Q: What does PBEsol give for TiGeSi (Fdd2, no. 43)?
A: The formation energy from the elements is -0.58 eV per atom.

Q: What does N12 give for ordered GaP₀.₈Sb₀.₂ (I4̄m2, no. 119)?
A: The theoretical lowest direct band-gap energy E_dir is 0.910 eV.

Q: What does HSEsol give for VWP₂ (P3̄m1, no. 164)?
A: The average DOS within approximately ±0.2 eV of the Fermi level is 0.338 states/eV per atom and the average vF is 5.309 10⁵ m/s.

Task: estimate the PBEsol result for chalcopyrite MgGeP₂.
Answer: VRH shear modulus G 30.29 GPa, E_Hill 79.23 GPa, elastic stiffness coefficient c11 106.0 GPa, elastic stiffness coefficient c12 51.07 GPa, elastic stiffness coefficient c13 57.68 GPa and elastic stiffness coefficient c33 78.62 GPa

Task: estimate the r²SCAN result for La₂Hf₂O₅Se₂ (I4/mmm, no. 139).
Answer: hole effective mass (harmonic mean over directions) 0.583 mₑ

Task: estimate the rMS-RPBEl result for ordered SrS₀.₂₅Se₀.₇₅ (Pmmm, no. 47).
Answer: volume per atom 31.3 Å³/atom

Task: estimate the HISS result for SnSb₂Te₄ (R3̄m, no. 166) (ε_biax = -1.2% in the (0001) plane).
Answer: theoretical band gap 0.64 eV

Q: What does SG4 give for BaPt₂In₂ (I4/mmm, no. 139) (at 3 GPa)?
A: The theoretical band gap is 0.00 eV.

Q: What does MACE-MPA-0 (machine-learned potential) give for ordered TaAs₀.₅P₀.₅ (R3m, no. 160)?
A: The elastic stiffness coefficient c44 is 143.2 GPa, the Poisson's ratio (Hill) is 0.286, the longitudinal acoustic velocity (polycrystalline average) is 5.064 km/s, the isotropic aggregate VS is 2.770 km/s and the Debye temperature (elastic) is 362.8 K.

Q: What does r²SCAN+D4 give for Ca₃SiO (Imma, no. 74)?
A: The theoretical band gap is 0.28 eV.
Experimentally, it has a band gap of 0.87 eV (powder, diffuse reflectance).

Task: estimate the r²SCAN result for BaMgSbH (P3m1, no. 156).
Answer: a 4.760 angstrom, lattice parameter c 5.261 angstrom, ρ_calc 4.575 g/cc, mean nearest-neighbor separation 2.347 angstrom and average distance from Sb to its 3 nearest neighbors 2.798 angstrom

Task: estimate the PET-OMat-S (machine-learned potential) result for ordered RuRh₂In₀.₅Ga₂.₅ (I4/mmm, no. 139).
Answer: bulk modulus B 177 GPa